Computed values

compound & theory & length of lattice vector a [Å] & unit-cell parameter b [Å] & c-axis lattice parameter [Å] & experiment \\
\hline
wurtzite-derived ZnSiN₂ & rVV10 & 5.300 & 6.333 & 5.093 & a = 5.246, b = 6.28, c = 5.022 Å (powder XRD, on the paper's own axes) \\